First-principles data

Q: What does LDA give for HfCo2Si2 [I4/mmm]?
A: The volume is 13 Å^3/atom.

Task: estimate the PBEsol result for zinc monoxide.
Answer: elastic stiffness coefficient c13 112.0 GPa, elastic stiffness coefficient c33 216.3 GPa, elastic stiffness coefficient c44 35.30 GPa, νH 0.377, longitudinal sound velocity vl (polycrystalline) 5.904 km/s and speed of sound (shear waves, polycrystal) 2.624 km/s
In experiments on ZnO (P63mc), the C13 is 104 GPa (zincite, single crystal, 298 K), the C33 is 210.9 GPa (single crystal), the C44 is 42.5 GPa (at room temperature, on a single crystal), the Poisson's ratio is 0.358 (hexagonal, polycrystal, 293 K), the longitudinal speed of sound is 6.4 km/s (zincite) and the transverse speed of sound is 3 km/s.